DFT results

Q: What does DFT-LDA give for Zr4RuPt (I422)?
A: The volume per atom is 19.1 Å³/atom.

Q: What does vdW-DF3-opt2 give for IrO2 (P42/mnm)?
A: The volume per atom is 10.7 Å³/atom.
In experiments on it, the volume is 10.68 Å³/atom (diffraction).

Task: estimate the r²SCAN+rVV10 result for S4Cl (Imm2).
Answer: volume per atom 26.2 Å³/atom

Q: What does GGA-PBE give for CsPd4P2 (Cmmm)?
A: The volume per atom is 22.2 Å³/atom.

Task: estimate the r²SCAN+rVV10 result for HgO (C2/c).
Answer: volume per atom 16.1 Å³/atom
In experiments on HgO (Imm2), the volume is 16.13 Å³/atom (diffraction).

Q: What does optB86b-vdW give for TaTe3 (P21/m)?
A: The volume per atom is 27.7 Å³/atom.

Q: What does r²SCAN give for LiSr2MgRh (P21/m)?
A: The volume per atom is 30.6 Å³/atom.

Task: estimate the r²SCAN result for CeNF (F-43m).
Answer: volume per atom 14.2 Å³/atom

Task: estimate the r²SCAN+rVV10 result for LaCu5PO (P4/nmm).
Answer: volume per atom 14.1 Å³/atom

Q: What does r²SCAN give for Li2MgNi3N3 (P-62m)?
A: The volume per atom is 13.0 Å³/atom.

Task: estimate the r²SCAN+rVV10 result for LiInSiSe4 (P2221).
Answer: volume per atom 25.9 Å³/atom

Q: What does r²SCAN+rVV10 give for orthorhombic TiNiSi (Pnma)?
A: The volume per atom is 12.9 Å³/atom.
When TiNiSi (Pnma) is measured, the volume is 13.19 Å³/atom (diffraction).

Q: What does r²SCAN give for NaCdSb (Pnma)?
A: The volume per atom is 26.9 Å³/atom.

Task: estimate the r²SCAN+rVV10 result for MgIn2S4 (P-3m1).
Answer: volume per atom 23.7 Å³/atom
As measured, MgIn2S4 (Fd-3m) has a volume of 21.80 Å³/atom (diffraction).

Task: estimate the r²SCAN result for CsRb2Ag3Bi2 (R3m).
Answer: volume per atom 36.7 Å³/atom

Task: estimate the r²SCAN result for CaRuN (P42/mmc).
Answer: volume per atom 15.7 Å³/atom